a learned potential, quasi-harmonic to first order, on a structure that the potential relaxed and DFT didn't predicts that the Dy-Rh-In compound DyRh2In (Fm-3m, no. 225) has an orientationally averaged coefficient of linear thermal expansion α at room temperature from a machine-learned interatomic potential of 10.5 ppm/°C, a mean linear thermal expansion coefficient from 300 to 1000 K predicted by a machine-learning potential of 10.8 ppm/°C, a Grüneisen γ (300 K, ML potential) of 2.03, a thermal pressure coefficient at room temperature from a machine-learning potential of 4.60 MPa/K, a MLIP-predicted coefficient of thermal expansion α_a at room temperature of 10.5 ppm/°C and a b-axis CTE at room temperature (ML potential) of 10.5 ppm/°C. vdW-DF3-opt2 predicts that Tl5O2 (thallium oxide) (P-3m1, no. 164) has a theoretical density of 10.48 g/cm³, a signed distance to the hull of all other phases (positive above) of 25 meV atom⁻¹ and a DOS(E_F) of 0.23 per eV per atom. at 0 K, r2SCAN predicts that LuYBi2O6 (lutetium yttrium bismuth oxide) (R3, no. 146) has a largest clamped electro-optic coefficient of 19.04 pm/V, a max. n³r^S of 208.7 pm/V and a largest clamped electro-optic figure of merit n³r/ε with ε along the field of 8.52 pm/V. a constant relaxation time in r2SCAN with spin-orbit coupling predicts that Hg3O (mercury oxide) (C2/c, no. 15) (temperature: 600, doping: 20) has a thermopower at 600 K for electron doping of 10²⁰ cm⁻³ within the constant scattering time approximation of -198 μV/K and a Seebeck coefficient at 600 K and a hole concentration of 10²⁰ cm⁻³ in the constant relaxation time approximation of 209 μV/K. r2SCAN gives RuTeSe (P213, no. 198) a ΔE_f of -0.4 eV per atom. r2SCAN+rVV10 gives KNa2Bi3 (P4/mmm) a calculated E_g of 0.0 eV. r2SCAN+rVV10 predicts that CsK5O2I2 (P4/mmm) has a theoretical density of 3.29 g/cm³, a signed distance to the hull of all other phases (positive above) of 39 meV atom⁻¹ and a cohesive energy of 2.81 eV per atom. r2SCAN+rVV10 gives Cs2CdI2Cl2 (I4/mmm, no. 139) (gap: HSE06, wavelength: 589, thickness: 500) a calculated E_P at the smallest direct gap of 0.58 eV. HSE06 gives Y6PtBr10 (yttrium platinum bromide) (P-1, no. 2) a calculated E_g of 1.1 eV. G0W0 with the Bethe-Salpeter equation (from r2SCAN) gives Cs2BrClF2 (I4mm, no. 107) a calculated optical band gap (G0W0-BSE) of 3.13 eV, a G0W0-BSE energy of the first direct exciton of 3.13 eV and a calculated exciton binding energy E_b accounted for in the optical band gap of 2.97 eV. r2SCAN with independent particles and G0W0's gap, at 1064 nm gives YP5 (yttrium phosphide) (P21/m, no. 11) a Δn at 1064 nm (for hν < direct E_g) of 0.219 and a sub-direct-gap refractive index n(1064 nm) of 3.45. r2SCAN predicts that Li2PtCd2 (R-3m) has a net magnetic moment μ of 0.0 μB/atom. PBEsol gives the Li-Al compound LiAl2 (I4/mmm, no. 139) a bulk resistivity at room temperature of 7 uOhm cm. DD-r2SCANH gives LiNO3 (R-3c, no. 167) a difference between the lowest direct and fundamental band gaps (E_dir − E_g) in DD-r2SCANH of 0.41 eV. HSE06 gives Ga2OF2 (C2/c, no. 15) a calculated E_g of 5.3 eV. r2SCAN predicts that BaAg6As2 (barium silver arsenide) (P4/mmm, no. 123) has a V/N of 21 A^3/atom. an independent-particle absorption spectrum (r2SCAN+rVV10, shifted to HSE06's gap) predicts that TiBr2Cl4 (P1, no. 1) has a birefringence (λ = 589 nm) of 1.477, a RI at 589 nm of 2.44 and a calculated absorption onset relative to the band gap of 0.00 eV. r2SCAN predicts that Fe2MnSi (Fm-3m) has a net magnetic moment μ of 0.0 μB/atom. As measured, it has a saturation moment per atom of 0.625 μB (isothermal magnetization at 100 K). HSE06 predicts that ScTeBr (Pmmn) has a calculated E_g of 1.2 eV. PBEsol gives KIrAs (potassium iridium arsenide) (P4/nmm, no. 129) an e-ph-limited resistivity at room temperature, minimised over current direction of 40.22 uOhm cm, a resistivity anisotropy ρ_max/ρ_min of 6.41, a phonon-limited electrical resistivity at 77 K from the Ziman formula of 10.55 uOhm cm, a temperature coefficient of the phonon-limited resistivity at room temperature of 0.35 % per K, a Drude scattering time τ at room temperature of 10.7 fs and a DFT-PBEsol intraband plasma frequency of 2.87 eV. r2SCAN, for the best-conducting or the mean polarisation gives the Th-Hf-W-Al compound ThHf2W2Al18 (Fd-3m, no. 227) (remark: above a zero of ε1 at 0.93 eV that is too damped to count) an E_pl of the lowest plasmon mode (best-conducting or average polarization) of 17.02 eV. r2SCAN, averaged at 300 K gives LiHSe (Ama2, no. 40) an average hole effective mass of 0.90 m_e. PBE gives ScZr2ON2 (I4/mmm, no. 139) a V/N of 12 A^3/atom. r2SCAN+rVV10 gives BiSn2Se3Br (P4/mmm, no. 123) a V/N of 29 A^3/atom. r2SCAN gives RbZnP (P63/mmc) a calculated E_g of 1.1 eV. r2SCAN predicts that Mg2MnAsN (P4/mmm, no. 123) has a net magnetic moment μ of 0.0 μB/atom. r2SCAN gives the Y-Pd-In compound YPd2In (P63/mmc, no. 194) a V/N of 20 A^3/atom. r2SCAN+rVV10 predicts that AcTe2F (Amm2) has a lowest principal plasma energy of 0.12 eV, a solar absorptance of a flat surface of 45 %, a quasi-static Q_LSPR (−ε_1/ε_2) at 633 nm of 1.55 and a reflectance (633 nm) of 63 %. r2SCAN+rVV10 gives K6Ti2O7 (potassium titanium oxide) (P21/c, no. 14) a ΔE_f of -2.5 eV per atom. r2SCAN+rVV10 predicts that Sr4SiAs4 (I-42m, no. 121) has a net magnetic moment μ of 0.0 μB/atom. r2SCAN with independent particles and HSE06's gap, at long wavelengths predicts that Na6Te5 (sodium telluride) (R-3m, no. 166) (gap: HSE06, wavelength: 589, thickness: 500) has a zero-frequency IPA refractive index n(0) of 2.97 and a static birefringence Δn (IPA) of 2.262. r2SCAN+rVV10 predicts that Tl3HgBr4 (thallium mercury bromide) (P4/mmm, no. 123) has a V/N of 32 A^3/atom.